Cd2 S4 Te1 Zn3 (R3m, No. 160)
functional: PW91
formation energy: -0.63 eV/atom

Ag3AsS3 (R3c), -1.5% uniaxial strain along [0001]
functional: HSE06@PBE
theoretical smallest direct gap: 2.326 eV
experiment: unstrained Ag3AsS3 (R3c): smallest direct gap 2.17 eV (optical absorption)